{"formula": "C15 ZrMn2", "sg": "Fd-3m", "case": "spins ferromagnetic", "xc": "PBE", "a-axis length [Å]": 7.019, "ρ_calc [g/cc]": 7.726, "average nearest-neighbor distance [Å]": 2.624}
{"formula": "ZrTi3O8", "sg": "Pm", "xc": "PBE", "a-axis length [Å]": 6.096, "b-axis lattice constant [Å]": 3.836, "unit-cell edge length c [Å]": 9.248, "ρ_calc [g/cc]": 2.786, "average nearest-neighbor distance [Å]": 1.872, "β (conventional cell) [°]": 90.78}
{"formula": "Ca2 O4 Ru1", "sg": "Cmce", "xc": "PBEsol", "a-axis length [Å]": 12.45, "b-axis lattice constant [Å]": 5.235, "unit-cell edge length c [Å]": 5.238, "ρ_calc [g/cc]": 4.771, "average nearest-neighbor distance [Å]": 2.053}
{"formula": "Mo1 Re1 S8 W2", "sg": "P3m1", "case": "-0.8% (0001) biaxial strain", "xc": "PBE+D3(BJ)", "a-axis length [Å]": 3.123, "unit-cell edge length c [Å]": 24.16, "ρ_calc [g/cc]": 7.376, "average nearest-neighbor distance [Å]": 2.400, "shortest Mo–neighbor distance in the first coordination shell [Å]": 2.394, "longest Mo bond length in the first coordination shell [Å]": 2.396}
{"formula": "C1 N1 Nb1 Ta1", "sg": "Pmm2", "xc": "PBEsol", "a-axis length [Å]": 2.979, "b-axis lattice constant [Å]": 5.702, "unit-cell edge length c [Å]": 5.159, "ρ_calc [g/cc]": 11.37, "average nearest-neighbor distance [Å]": 2.225}
{"formula": "Li2AuSn", "sg": "F-43m", "case": "at 1.5 GPa", "xc": "PBEsol", "a-axis length [Å]": 6.405, "ρ_calc [g/cc]": 8.330, "average nearest-neighbor distance [Å]": 2.774, "shortest Au–neighbor distance in the first coordination shell [Å]": 2.774, "longest Au bond length in the first coordination shell [Å]": 2.774, "dilatation ΔV/V [%]": -2.128, "measured": "Li2AuSn (F-43m) at ambient pressure: a = 6.438 Å (diffraction)"}
{"formula": "Li2 Nb1 O6 Ta1", "sg": "R3", "case": "+1.5% (0001) biaxial strain", "xc": "PBE", "a-axis length [Å]": 5.329, "unit-cell edge length c [Å]": 14.40, "ρ_calc [g/cc]": 5.399, "average nearest-neighbor distance [Å]": 1.975, "shortest Li–neighbor distance in the first coordination shell [Å]": 2.182, "longest Li bond length in the first coordination shell [Å]": 2.356}
{"formula": "Co3Ge2", "sg": "P-6m2", "case": "-1.5% uniaxial strain along [0001]", "xc": "PBEsol", "a-axis length [Å]": 3.896, "unit-cell edge length c [Å]": 4.731, "ρ_calc [g/cc]": 8.601, "average nearest-neighbor distance [Å]": 2.291, "shortest Co–neighbor distance in the first coordination shell [Å]": 2.249, "longest Co bond length in the first coordination shell [Å]": 2.557}
{"formula": "NbSSe", "sg": "P3m1", "case": "+0.8% biaxial strain in the (0001) plane", "xc": "PBE+D3(BJ)", "a-axis length [Å]": 3.384, "unit-cell edge length c [Å]": 23.58, "ρ_calc [g/cc]": 5.791, "average nearest-neighbor distance [Å]": 2.522, "shortest S–neighbor distance in the first coordination shell [Å]": 2.465, "longest S bond length in the first coordination shell [Å]": 2.483}
{"formula": "Pb4SSe2Te", "sg": "C2/m", "case": "+2% uniaxial strain along [010]", "xc": "PBEsol", "a-axis length [Å]": 14.26, "b-axis lattice constant [Å]": 4.426, "unit-cell edge length c [Å]": 7.463, "ρ_calc [g/cc]": 8.190, "average nearest-neighbor distance [Å]": 3.038, "shortest Se–neighbor distance in the first coordination shell [Å]": 3.059}
{"formula": "O6 Pb1 Ru2 Sn1", "sg": "P4/mmm", "case": "P = 8 GPa", "xc": "LDA", "a-axis length [Å]": 3.844, "unit-cell edge length c [Å]": 7.647, "ρ_calc [g/cc]": 9.170, "average nearest-neighbor distance [Å]": 2.072}
{"formula": "Bi2 Ge3 Te6", "sg": "R3m", "case": "+0.8% (0001) biaxial strain", "xc": "rev-vdW-DF2", "a-axis length [Å]": 4.312, "unit-cell edge length c [Å]": 63.38, "ρ_calc [g/cc]": 6.841, "average nearest-neighbor distance [Å]": 2.970, "shortest Te–neighbor distance in the first coordination shell [Å]": 2.850, "longest Te bond length in the first coordination shell [Å]": 3.282, "measured": "unstrained Bi2 Ge3 Te6 (R3m): density = 7.15 g/cm³ (directly measured density); unstrained Bi2 Ge3 Te6 (R3m): a = 4.273 Å (powder X-ray diffraction)"}
{"formula": "Mn2 P1 Sb1 Se6", "sg": "R3", "case": "+1.2% (0001) biaxial strain", "xc": "rVV10", "a-axis length [Å]": 6.638, "unit-cell edge length c [Å]": 19.32, "ρ_calc [g/cc]": 4.977, "average nearest-neighbor distance [Å]": 2.467, "shortest Se–neighbor distance in the first coordination shell [Å]": 2.316, "longest Se bond length in the first coordination shell [Å]": 2.760}
{"formula": "hexagonal CrSi₂", "case": "P = 3 GPa", "xc": "PBE", "a-axis length [Å]": 4.382, "unit-cell edge length c [Å]": 6.332, "ρ_calc [g/cc]": 5.117, "average nearest-neighbor distance [Å]": 2.460, "shortest Cr–neighbor distance in the first coordination shell [Å]": 2.462, "longest Cr bond length in the first coordination shell [Å]": 2.533, "measured": "CrSi2 (C40 (CrSi2 type), P6222) at ambient pressure: a = 4.43, c = 6.365 Å; CrSi2 (C40, P6222) at ambient pressure: density = 4910 kg/m³"}
{"formula": "wurtzite CdSe", "sg": "P63mc", "case": "-1% uniaxial strain along [0001]", "xc": "PBEsol", "a-axis length [Å]": 4.310, "unit-cell edge length c [Å]": 6.942, "ρ_calc [g/cc]": 5.692, "average nearest-neighbor distance [Å]": 2.627, "shortest Cd–neighbor distance in the first coordination shell [Å]": 2.627, "longest Cd bond length in the first coordination shell [Å]": 2.628, "measured": "unstrained CdSe (cadmoselite, P63mc): density = 5.6738 g/cm³ (X-ray density); unstrained CdSe (hexagonal, P63mc): a = 4.299, c = 7.01 Å"}
{"formula": "ordered Sn₀.₄Ge₀.₂Si₀.₄", "sg": "Imm2", "xc": "r2SCAN", "a-axis length [Å]": 4.152, "b-axis lattice constant [Å]": 4.206, "unit-cell edge length c [Å]": 29.91, "ρ_calc [g/cc]": 4.657, "average nearest-neighbor distance [Å]": 2.510, "shortest Sn–neighbor distance in the first coordination shell [Å]": 2.585}